{"formula": "GaAlO3", "sg": "P21/m", "case": "on the lattice of ScAlO3", "xc": "r²SCAN", "lowest zone-center optical phonon frequency (negative if imaginary) [cm-1]": 99.71}
{"formula": "Ru2NiGa3", "sg": "P4/mmm", "xc": "PBEsol", "average volume per atom [Å³ per atom]": 12.9}
{"formula": "tetragonal Si1 Ta1 Ti1", "sg": "I4/mmm, no. 139", "xc": "HSE06", "lowest zone-center optical phonon frequency (negative if imaginary) [cm-1]": 102.9}
{"formula": "orthorhombic Na3 Nb1 S2 Se2", "sg": "Fmm2, no. 42", "xc": "r²SCAN", "lowest zone-center optical phonon frequency (negative if imaginary) [cm-1]": 44.45}
{"formula": "AlB2-type scandium diboride", "case": "+1.6% biaxial strain in the (0001) plane", "xc": "r²SCAN", "remark": "without LO-TO splitting", "highest Γ-point phonon frequency [cm-1]": 734}
{"formula": "trigonal Rb1 Rh1 S2", "sg": "P-3m1, no. 164", "xc": "r²SCAN", "formation energy [eV atom⁻¹]": -0.91}
{"formula": "monoclinic Ge6 Si3 Sn1", "sg": "Cm, no. 8", "case": "at 2 GPa", "xc": "GFN1-xTB (tight binding)", "theoretical minimum direct energy gap [eV]": 0.191}
{"formula": "BaGaAlTe4", "sg": "P4/nbm", "xc": "r²SCAN", "m_e* [m0]": 0.29}
{"formula": "monoclinic Cd2 Cl1 I5 Mn1", "sg": "Cm, no. 8", "case": "-3% uniaxial strain along [100]", "xc": "MVS", "largest on-site spin moment [μ_B]": 4.508}
{"formula": "rhombohedral Ni1 Pt1", "sg": "R-3m, no. 166", "case": "+1% biaxial strain in the (11-20) plane", "xc": "SevenNet-l3i5 (machine-learned potential)", "average volume per atom [Å³ per atom]": 13.6}
{"formula": "tetragonal Au1 Pd1", "sg": "I41/amd, no. 141", "xc": "r²SCAN", "ab-plane electron-phonon resistivity at 300 K [μΩ·cm]": 3.199, "300 K lattice-scattering resistivity along c [μΩ·cm]": 3.921, "electron-phonon coupling constant λ": 0.062, "electron mean free path (EMFP) at 300 K [nm]": 56.50, "experimental value": "Au1 Pd1 (alloy, Fm-3m): resistivity 23.53 μΩ cm (293 K, recommended value from a critical evaluation of measurements)"}
{"formula": "MnP-type nickel germanide", "case": "+1.6% biaxial strain in the (010) plane", "xc": "r²SCAN", "longest Ge–X distance (X = first-shell neighbor) [Å]": 2.505, "strain component in the direction normal to (010) [%]": -2.148}